Calculated properties

- GeSn6C in #160, under an applied pressure of 8 GPa: r²SCAN N(E) within ~0.2 eV of EF 0.303 states/eV per atom
- Fe5Ga in #12, without spin polarization: r²SCAN N(E) within ~0.2 eV of EF 1.414 states/eV per atom, energy relative to the ferromagnetically initialized state 831.9 meV per Fe atom
- Pb2HfNbO6 in #123: GGA-PBEsol (remark: doubtful) N(E) within ~0.2 eV of EF 0.403 states/eV per atom
- Ge3Se4 in #12, (010)-plane biaxial strain: -0.8%: GGA-PBEsol N(E) within ~0.2 eV of EF 0.346 states/eV per atom, energy relative to the unstrained structure 1.067 meV atom⁻¹, average in-plane stress (tensile positive) -0.758 GPa
- Mo3Cr2C2N3 in #107: MS1 (remark: doubtful) N(E) within ~0.2 eV of EF 0.388 states/eV per atom, spin polarization around the Fermi energy -7.75 %, maximum spin magnetic moment on a single atom 2.688 Bohr magnetons
- TaPd6Al in #123, ε_[001] = +2%, uniaxial: HSE12s N(E) within ~0.2 eV of EF 0.124 states/eV per atom
- CaRu2BPb2 in #123, in the CaRu2BGe2 lattice: r²SCAN N(E) within ~0.2 eV of EF 0.353 states/eV per atom
- RuIr8 in #139: LDA N(E) within ~0.2 eV of EF 0.856 states/eV per atom
- V2Pt3 in #71: SCAN N(E) within ~0.2 eV of EF 0.773 states/eV per atom
- LaDyCu2Si2 in #164: r²SCAN (remark: doubtful) N(E) within ~0.2 eV of EF 1.088 states/eV per atom
- Sc2Se in #186, in the Sc2S lattice: MS-B86bl N(E) within ~0.2 eV of EF 0.935 states/eV per atom
- PdAl2 in #225, under an applied pressure of 4 GPa: GGA-PBEsol N(E) within ~0.2 eV of EF 0.377 states/eV per atom, mean Fermi velocity ⟨vF⟩ 10.68 10⁵ m/s
- NiTaNb2W4 in #12: rVV10 N(E) within ~0.2 eV of EF 0.827 states/eV per atom
- AuNi4In in #187: GGA-PBEsol N(E) within ~0.2 eV of EF 1.007 states/eV per atom
- Rh2Pt7 in #162: BLYP N(E) within ~0.2 eV of EF 1.848 states/eV per atom
- rock-salt HgSe in Fm-3m, started as I4/mmm: GGA-PBEsol N(E) within ~0.2 eV of EF 0.515 states/eV per atom, mean Fermi velocity ⟨vF⟩ 6.871 10⁵ m/s, energy relative to the rock-salt phase 0.00 meV atom⁻¹
- Sc3N in #167, (10-10)-plane biaxial strain: -1.5%: HSE06 N(E) within ~0.2 eV of EF 0.592 states/eV per atom
- L10 CoPt in P4/mmm, +1.12% shear strain between [100] and [001]: SOGGA N(E) within ~0.2 eV of EF 1.083 states/eV per atom, mean Fermi velocity ⟨vF⟩ 3.890 10⁵ m/s, spin polarization around the Fermi energy -60.83 %, maximum spin magnetic moment on a single atom 1.799 Bohr magnetons, energy relative to the unstrained structure 0.797 meV atom⁻¹, shear stress component 1.800 GPa [experimental value: CoPt (P4/mmm): ordered moment = 1.7 μB (for Co, on a powder)]
- NiIrCu6 in #123: r²SCAN N(E) within ~0.2 eV of EF 0.700 states/eV per atom
- NbSnPtS6 in #156, under an applied pressure of 4 GPa: rev-vdW-DF2 N(E) within ~0.2 eV of EF 0.271 states/eV per atom
- PdPbI6 in #166, (0001)-plane biaxial strain: +1.5%: LAK (remark: doubtful: the average over energy may be far from the value at the Fermi level itself, and can even change the other way) N(E) within ~0.2 eV of EF 0.326 states/eV per atom
- NiAs-type BeTe in P63/mmc, at 10 GPa: GGA-PBEsol N(E) within ~0.2 eV of EF 0.160 states/eV per atom, mean Fermi velocity ⟨vF⟩ 6.606 10⁵ m/s
- Fe4Co4PtNi in #38: r²SCAN N(E) within ~0.2 eV of EF 0.734 states/eV per atom, spin polarization around the Fermi energy -66.16 %, maximum spin magnetic moment on a single atom 2.976 Bohr magnetons
- Nb2TaSiGe5 in C2, +2.4% biaxial strain in the (001) plane, other dimensions held: r²SCAN N(E) within ~0.2 eV of EF 0.362 states/eV per atom, energy relative to the unstrained structure 20.08 meV atom⁻¹, average in-plane stress (tensile positive) 7.951 GPa